Calculated properties

When YTaO4 (C2/c) is measured, the optical gap is 5.0 eV (single crystal, absorption edge from Tauc plots of polarized transmittance). When M'-YTaO4 is calculated with HSE06, the calculated least direct gap is 6.12 eV. We ran HSE06 on MgBe2As2 in P-3m1 and found that its calculated least direct gap is 3.19 eV, its density is 4.04 g/cm³ and its energy above competing phases is -50 meV/atom. When LiCaTa2O6F in Imma is calculated with HSE06, the calculated least direct gap is 5.70 eV. When Y3MoO6 in R-3 is calculated with r2SCAN+U, the calculated least direct gap is 3.39 eV and the calculated band gap with spin-orbit coupling is 3.35 eV. When ZnBeO2 in Pna21 is calculated with HSE06, the calculated least direct gap is 4.71 eV. When GaS (hexagonal layered, P63/mmc) is measured, the smallest direct gap is 3.1 eV. We ran HSE06 on GaS in R3m and found that its calculated least direct gap is 2.74 eV. We ran HSE06 on In2Ga4O9 in C2/m and found that its calculated least direct gap is 3.62 eV and its calculated band gap with spin-orbit coupling is 3.62 eV. When Rb2S2 in P-62m is calculated with HSE06, the calculated least direct gap is 2.83 eV. When Li2MgSiSe4 in I-42m is calculated with HSE06, the calculated least direct gap is 3.50 eV. Experiment gives AgBiTe2 (rocksalt (B1), Fm-3m) a band gap of 0.3 eV. When AgBiTe2 in R-3m is calculated with r²SCAN, the calculated least direct gap is 1.25 eV. When CdGaSbTe in R3m is calculated with HSE06, the calculated least direct gap is 0.67 eV. When InGa2N3 in Cmc21 is calculated with r²SCAN, the calculated least direct gap is 1.39 eV. When Zr5Ti7O24 in Pc is calculated with r2SCANh, the calculated least direct gap is 4.53 eV, the calculated band gap with spin-orbit coupling is 4.53 eV, the density is 5.10 g/cm³ and the energy above competing phases is 14 meV/atom. We ran r2SCANh on Er3Al5O12 garnet (remark: 4f levels left out) and found that its calculated least direct gap is 6.22 eV. We ran HSE06 on smithsonite (ZnCO3) in R-3c and found that its calculated least direct gap is 6.82 eV. When SrGaAsO in P63mc is calculated with HSE06, the calculated least direct gap is 2.15 eV and the calculated band gap with spin-orbit coupling is 2.05 eV. When SrPrCuSe3 in Pnma is calculated with HSE06 (remark: 4f levels left out), the calculated least direct gap is 1.79 eV. When ZnSiP2 (I-42d) is measured, the smallest direct gap is 2.98 eV (chalcopyrite, A transition, pseudodirect material) and the density is 3.39 g/cm³ (X-ray). We ran HSE06 on chalcopyrite-type ZnSiP2 and found that its calculated least direct gap is 2.00 eV, its density is 3.38 g/cm³ and its energy above competing phases is -146 meV/atom. We ran r2SCAN+U on NaCrF4 in P21/c and found that its calculated least direct gap is 3.60 eV. When Ag2CdSnTe4 in I-42m is calculated with HSE06, the calculated least direct gap is 0.61 eV, the density is 5.83 g/cm³ and the energy above competing phases is -5 meV/atom. We ran HSE06 on TlBiTe2 in R-3m and found that its calculated least direct gap is 0.76 eV. We ran HSEsol on Ba5Bi2O2 in Cc and found that its calculated least direct gap is 1.34 eV, its density is 6.02 g/cm³ and its energy above competing phases is 24 meV/atom. When LaGaO3 (Pnma) is measured, the band gap is 4.4 eV. We ran HSE06 on rhombohedral LaGaO3 in R-3c and found that its calculated least direct gap is 5.60 eV and its calculated band gap with spin-orbit coupling is 5.47 eV. When ZrSnO3 in R-3 is calculated with HSE06+D3, the calculated least direct gap is 3.70 eV, the calculated band gap with spin-orbit coupling is 2.80 eV, the density is 5.16 g/cm³ and the energy above competing phases is 187 meV/atom.